Computed values

Crystal	Space group	Case	Functional	Remark	Result	measured
cubic rubidium nickel trifluoride	Pm-3m, no. 221	temperature: 300, grain: 20	Boltzmann equation in the hybrid HSE06	-	avg. phonon linewidth/frequency (300 K, BTE, HSE06) 2.98 %; coherence (tunnelling) conductivity normalised to total κ<sub>L</sub> at room temperature (HSE06 + BTE) 5.66 %	-
Cu2ZnSiS4	Pmn21	-	MPB, on r2SCAN with the gap of HSE06	-	minimum waveguide pitch (two guides, λ = 1550 nm) 1594 nm	-
barium copper chloride (BaCuCl<sub>3</sub>)	P2<sub>1</sub>/c, no. 14	-	r2SCAN+rVV10	-	G 11 GPa; Young's modulus 30 GPa	-
nickel vanadium oxide (NiVO<sub>3</sub>)	P-1, no. 2	-	r2SCAN+U	-	total magnetic moment per atom 0.00 μ_B/atom	-
SiC<sub>4</sub>N<sub>4</sub>H<sub>10</sub>	P2<sub>1</sub>, no. 4	-	MPB, on r2SCAN with the gap of HSE06	-	minimum waveguide pitch (two guides, λ = 1550 nm) 5708 nm	-
nickel palladium silicide (NiPd<sub>3</sub>Si<sub>4</sub>)	P2<sub>1</sub>/m, no. 11	-	r2SCAN	-	λ⟨ω²⟩ (r2SCAN) 188 meV²; ω<sub>log</sub> 18.0 meV	-
intermetallic La<sub>2</sub>Al<sub>2</sub>Sn<sub>3</sub>	C2/m, no. 12	-	r2SCAN	-	density 5.82 g/cm3; energy relative to competing phases 49 meV atom⁻¹; cohesive energy 4.10 eV atom⁻¹; D(E<sub>F</sub>) 0.56 per eV per atom	-
intermetallic Ba<sub>2</sub>Ag<sub>3</sub>In<sub>2</sub>	Cmcm, no. 63	-	r2SCAN, from the Fermi surface	-	mean free-carrier plasma frequency ω<sub>pl</sub> 3.19 eV	-
barium yttrium gallium telluride (Ba<sub>2</sub>YGaTe<sub>5</sub>)	Cmc2<sub>1</sub>, no. 36	-	HSE06	-	calculated smallest direct gap 1.08 eV; calculated band gap with SOC 0.82 eV	band gap 1.08 eV (powder, diffuse reflectance)
Mg2HgTe3	Cc	-	r2SCAN+rVV10	-	Debye-averaged speed of sound 1.77 km s⁻¹; maximum sound velocity over all directions 3.55 km s⁻¹; speed of the slowest acoustic mode in its slowest direction 1.21 km s⁻¹; polycrystalline acoustic impedance 17.2 MRayl; Cahill's glass limit of the phonon thermal conductivity at room temperature 0.34 W/(m K)	-
Be<sub>2</sub>Pb<sub>2</sub>AsP<sub>3</sub>	C2, no. 5	-	BSE on r2SCAN	-	Be K-edge XLD 1.61 Mb; redshift of the first beryllium K-edge peak from the conduction band onset by the Bethe-Salpeter equation -0.9 eV	-
Li4Fe(As3O9)2·4H2O	P-1	temperature: 300	Boltzmann equation in the hybrid HSE06	without scattering by spins	average lattice thermal conductivity at room temperature from the Boltzmann transport equation (HSE06) 1.14 W/(m K); smallest principal value of the HSE06 BTE lattice thermal conductivity tensor at room temperature 1.03 W/(m K); max/min LTC anisotropy at room temperature (DFT-HSE06 + BTE) 1.23	-
bismuth indium sulfide (Bi<sub>4</sub>In<sub>2</sub>S<sub>9</sub>)	P-3c1, no. 165	-	Boltzmann equation in r2SCAN+rVV10	-	fraction of the phonon thermal conductivity carried by interband tunneling at room temperature (r2SCAN BTE) 33.73 %; r2SCAN+rVV10 anisotropy ratio (max/min) of the lattice thermal conductivity at room temperature 1.18; lowest directional κ<sub>L</sub> at room temperature (r2SCAN+vdW) 1.22 W/(m K); mean fractional phonon linewidth ⟨Γ/ω⟩ at room temperature from vdW-corrected r²SCAN 5.4 %; Tr(κ<sub>L</sub>)/3 at room temperature from DFT (r2SCAN) and the Boltzmann transport equation 1.29 W/(m K)	-
zirconium niobium silicide (ZrNbSi)	I4/mmm, no. 139	-	r2SCAN	-	cell volume per atom 18.1 Å^3/atom	-
lanthanum rhodium boride (LaRh<sub>3</sub>B<sub>2</sub>)	P6/mmm, no. 191	-	phonons alone in PBEsol, at 300 K	-	electron mean free path at room temperature 5.2 nm	-
intermetallic YMgCu<sub>4</sub>	F-43m, no. 216	-	r2SCAN	-	total magnetic moment per atom 0.00 μ_B/atom	-
chalcopyrite zinc tin diphosphide	I-42d, no. 122	-	r2SCAN	-	cell volume per atom 22.6 Å^3/atom	-
Mg<sub>2</sub>Cd<sub>2</sub>TeSe<sub>3</sub>	Cm, no. 8	temperature: 300	Boltzmann equation in r2SCAN+rVV10	-	Tr(κ<sub>L</sub>)/3 at room temperature from DFT (r2SCAN) and the Boltzmann transport equation 4.26 W/(m K); lattice contribution to the thermal conductivity along the least conducting axis at room temperature, calculated by solving the BTE with the r²SCAN functional 3.49 W/(m K); ratio of maximum to minimum directional lattice thermal conductivity at room temperature from the Boltzmann transport equation with the r2SCAN functional 1.42; mean fractional phonon linewidth ⟨Γ/ω⟩ at room temperature from vdW-corrected r²SCAN 1.4 %	-
Sc<sub>4</sub>SiTe<sub>3</sub>	P2/c, no. 13	(1 0 -1) face	r2SCAN+rVV10	-	surface energy γ 0.69 J/m2	-
La3Ir2O	C2/c	-	r2SCAN, intrinsic part, bands filled at 300 K	-	SHC for spin along the spin-current direction (r2SCAN) 161 ħ/e S/cm; spin Hall conductivity (r2SCAN) 123 ħ/e S/cm	-
Nb<sub>5</sub>Si<sub>3</sub>B	P6<sub>3</sub>/mcm, no. 193	(10-10) face	r2SCAN	-	E<sub>vac</sub> − E<sub>F</sub> 4.63 eV	-
SrMgIn3	I-4m2	-	linear response in r2SCAN	-	dimensionless e-ph coupling constant 0.30	-
intermetallic Mg<sub>2</sub>ZrSn	Fm-3m, no. 225	-	r2SCAN	-	maximum local magnetic moment 1.10 μ_B; net magnetization 0.25 T; abs(P(E<sub>F</sub>)) 44 %; FM stabilisation energy against the most favourable competing order 36 meV per magnetic atom	-
Na3Y3(BO3)4	P63mc	(11-20) surface	r2SCAN+rVV10	-	surface energy γ 1.04 J/m2	-
wurtzite-stannite Ag<sub>2</sub>HgSnSe<sub>4</sub>	-	-	r2SCAN+rVV10	-	total magnetic moment per atom 0.00 μ_B/atom	-
intermetallic LaAg<sub>10</sub>Al<sub>2</sub>	Fmmm, no. 69	-	r2SCAN	-	density 8.71 g/cm3; energy relative to competing phases 34 meV atom⁻¹; cohesive energy 3.19 eV atom⁻¹; D(E<sub>F</sub>) 0.41 per eV per atom	-
barium silver selenide (BaAg<sub>4</sub>Se<sub>3</sub>)	Cmcm, no. 63	-	r2SCAN+rVV10	-	E<sub>f</sub> -0.69 eV atom⁻¹	-
hafnium tantalum nitride (HfTaN)	P3m1, no. 156	-	r2SCAN	-	cell volume per atom 14.3 Å^3/atom	-
calcium magnesium selenide (Ca<sub>3</sub>MgSe<sub>4</sub>)	Cmmm, no. 65	-	r2SCAN+rVV10	-	density 3.92 g/cm3; energy relative to competing phases 28 meV atom⁻¹; cohesive energy 4.50 eV atom⁻¹	-
HgGeN2	Pna21	-	phonons at Γ and the response to a field (r2SCAN)	-	static dielectric constant used in AMSET 18.9; effective phonon energy for polar optical scattering 44 meV	-
intermetallic ZrMoAl	Amm2, no. 38	(1 1 1) face	r2SCAN	-	surface energy γ 2.26 J/m2	-
Ho2GaSe	Cmcm	-	r2SCAN	-	cell volume per atom 23.2 Å^3/atom	-